DFT results

Q: What does r2SCAN+rVV10 give for BrFe3Se4 (Pmn2_1, no. 31)?
A: The ΔEf is -0.34 eV atom⁻¹.

Task: estimate the G0W0 with spin-orbit coupling result for LiNaO4S (I-4, no. 82).
Answer: calculated energy band gap 9.79 eV

Q: What does DFT-r2SCAN give for neptunium technetium silicide (NpTc2Si2) (I4/mmm, no. 139)?
A: The ΔEf is -0.57 eV atom⁻¹.

Q: What does r2SCAN+U give for magnesium nickel cobalt oxide (MgNiCo3O8) (R3m, no. 160) (element: Li)?
A: The average Li binding energy at interstitial sites is 4.90 eV atom⁻¹, the V_avg for Li intercalation is 4.90 V, the volumetric strain ΔV/V0 due to filling with Li is 0.6 %, the energy above the convex hull of competing phases when fully loaded with lithium is 2 meV atom⁻¹ and the average voltage V_ave on Li uptake is 4.90 V.

Task: estimate the DFT-HSE06 result for samarium silver sulfide (SmAgS2) (R-3m, no. 166) (remark: 4f levels left out).
Answer: calculated energy band gap 2.74 eV

Q: What does r2SCAN+U give for monoclinic double perovskite CoO6Sr2W?
A: The mass density is 6.83 g/cc and the E_hull (compound itself excluded from the hull) is -38 meV atom⁻¹.

Q: What does r2SCANh give for CaLi2O4Si (I-42m, no. 121)?
A: The calculated energy band gap is 7.15 eV.

Q: What does r2SCAN+rVV10 give for FOV (Cmmm, no. 65)?
A: The ΔEf is -2.92 eV atom⁻¹.

Q: What does r2SCAN+rVV10 give for F3OPa (P3, no. 143)?
A: The net magnetic moment μ is 0.00 μB per atom.

Task: estimate the DFT-r2SCAN result for B1 NY.
Answer: net magnetic moment μ 0.00 μB per atom

Task: estimate the r2SCAN+rVV10 result for tetragonal InTe2Tl (I4/mcm, no. 140).
Answer: volume 32.8 A^3/atom
Experiment gives InTe2Tl (I4/mcm) a volume of 32.28 Å³/atom (diffraction).

Q: What does HSE06+D3 give for Br2Pt6S5 (Imm2, no. 44)?
A: The ΔEf is -0.31 eV atom⁻¹.